Simulation summary

According to r²SCAN, CuCs in Pm-3m (remark: doubtful: the gap is so narrow that the bands may be crossed or inverted) has a theoretical min. direct gap of 0.663 eV. According to LDA, Ga3Os in P42/mnm (+1.2% isotropic strain within the (001) plane) has a theoretical min. direct gap of 0.829 eV. According to evGW0@r²SCAN, SrZrSO6 in P312 has a theoretical min. direct gap of 4.735 eV. At the HSE level, Ba3Hf2O7 in I4/mmm (+1.5% biaxial strain in the (100) plane, other dimensions held) shows a theoretical min. direct gap of 5.270 eV. In experiments on Zr0.5Ti0.5O2 (alloy, Pbcn), the band gap is 3.65 eV (diffuse reflectance at room temperature). According to LDA, ordered Zr0.5Ti0.5O2 in I41md has a theoretical min. direct gap of 2.482 eV. At the HSE level, AgCuHfSe3 in Cmcm (on the lattice of InCuHfSe3) shows a theoretical min. direct gap of 0.795 eV. According to HSE, Si3Ge2Sn in I-4m2 (uniaxially strained by -1.2% along [001]) has a theoretical min. direct gap of 0.739 eV. According to GW (G₀W₀@r²SCAN), LaSeO3F in P-1 (uniaxially strained by -3% along [001]) has a theoretical min. direct gap of 7.517 eV.